crystal	symmetry	system	functional	remark	result	observed
Cd3GeO4	P1	-	PBEsol	-	threshold energy for strong absorption (10 per micrometer) 2.358 eV; reflectivity at 589 nm 21.78 %; index of refraction at 589 nm 2.723; optical extinction coefficient at a wavelength of 589 nm 0.251; index of refraction at 193 nm 1.773; optical extinction coefficient at a wavelength of 193 nm 0.714	-
ScFeO3	R-3c	-	HSE06	-	magnetic moment per atom 1.00 μ_B/atom	-
Ga5Al2P5Sb2	R3m	-	r²SCAN	doubtful: the gap is so narrow that the bands may be crossed or inverted	calculated minimum direct energy gap 0.107 eV	-
TlVF8	Amm2	-1% uniaxial strain along [001]	M06-SX	-	calculated minimum direct energy gap 4.726 eV	-
Nb4O5	P42/nmc	-0.8% biaxial strain in the (110) plane	PBEsol	-	atomic volume 11.5 Å^3/atom	unstrained Nb4O5 (P42/nmc): volume = 11.83 Å³/atom (diffraction)
TeAsI	C2/m	-	SCAN	doubtful: it includes the strain energy of another functional's geometry	ΔEf -0.20 eV/atom	-
CoLa2C2	I4/mmm	-	MACE-MPA-0 (machine-learned potential)	-	atomic volume 18.6 Å^3/atom	-
C7H9N	C2/c	at 3 GPa	HSE06+D3	-	calculated band-gap energy 4.44 eV	-
copper cadmium germanium sulfide	Pmn2_1	at 12 GPa	vdW-DF	-	calculated band-gap energy 0.87 eV	Cu2CdGeS4 (Pmn21) at ambient pressure: band gap = 2.04 eV (powder, external quantum efficiency edge)
TaFe2	Fd-3m	-	WC	-	density of states N(E) averaged over approximately EF ± 0.2 eV 1.232 states/eV per atom; spin polarization ratio near the Fermi energy -33.25 %; largest atomic spin magnetic moment 1.536 μ_B	-
ordered GeS0.8Se0.2	I4/m	-	PET-OMat-S (machine-learned potential)	-	atomic volume 20.7 Å^3/atom	-
Mg2CuO2Cl2	I4/mmm	-	PBEsol	-	density of states N(E) averaged over approximately EF ± 0.2 eV 0.130 states/eV per atom	-